DFT results

With r²SCAN+U, we obtain for FeZrO4 [Pc] a cell volume per atom of 10.8 Å³/atom.
With r²SCAN, we obtain for Ba3FeTiN4 [P2/c, #13] a cell volume per atom of 19.0 Å³/atom.
Calculations on Ga2TeF4 [P21/c] with r²SCAN+rVV10 yield a cell volume per atom of 16.0 Å³/atom.
With r²SCAN, we obtain for SrHf2CoP4 [C2/m, #12] a cell volume per atom of 18.6 Å³/atom.
With r²SCAN, we obtain for ScIrSi [Pnma, #62] a cell volume per atom of 15.9 Å³/atom.
With HSE, we obtain for GaMoO3 [R-3, #148] a cell volume per atom of 10.5 Å³/atom.
With r²SCAN, we obtain for ZrPt3Si [P4/nmm] a cell volume per atom of 16.3 Å³/atom.
Calculations on SrTiO2(TeO3) [P-1, #2] with r²SCAN yield a cell volume per atom of 14.7 Å³/atom.
With r²SCAN, we obtain for Fe3Al [Pm-3m, #221] a cell volume per atom of 12.2 Å³/atom.
Calculations on Y2ZnNiSe5 [C2/m, #12] with r²SCAN+rVV10 yield a cell volume per atom of 25.3 Å³/atom.
With r²SCAN, we obtain for Ru3Pd [R-3m, #166] a cell volume per atom of 13.8 Å³/atom.
With r²SCAN, we obtain for NbCoB [Pmma, #51] a cell volume per atom of 11.1 Å³/atom.
With r²SCAN, we obtain for Cu3ZnO4 [Pm, #6] a cell volume per atom of 10.2 Å³/atom.
Calculations on BaKr2F6 [C2/m] with r²SCAN yield a cell volume per atom of 21.0 Å³/atom.
Calculations on MnRhZrO5 [Cc, #9] with r²SCAN+U yield a cell volume per atom of 11.4 Å³/atom.
With r²SCAN+U, we obtain for CaTiP2O6 [P-1, #2] a cell volume per atom of 12.7 Å³/atom.
Calculations on InPaO4 [C2/c, #15] with r²SCAN yield a cell volume per atom of 12.7 Å³/atom.
With r²SCAN+U, we obtain for FeF3 [P63/mmc, #194] a cell volume per atom of 16.2 Å³/atom. In experiments on FeF3 (R-3c), the volume is 12.98 Å³/atom (diffraction).
With r²SCAN+rVV10, we obtain for Nb2O5 [C2221, #20] a cell volume per atom of 11.8 Å³/atom. Measurements on Nb2O5 (C2/c) find a volume of 11.91 Å³/atom (diffraction).
Calculations on CsFeO2 [Cc] with r²SCAN+U yield a cell volume per atom of 18.5 Å³/atom.
Calculations on PdAuIn2 [Fm-3m, #225] with r²SCAN+rVV10 yield a cell volume per atom of 18.3 Å³/atom.
With r²SCAN, we obtain for Zr2CuSi [Pnma] a cell volume per atom of 17.5 Å³/atom.
With r²SCAN+U, we obtain for CuMg4O5 [C2/m, #12] a cell volume per atom of 9.3 Å³/atom.
With r²SCAN+rVV10, we obtain for Sn3Se7 [P1, #1] a cell volume per atom of 26.5 Å³/atom.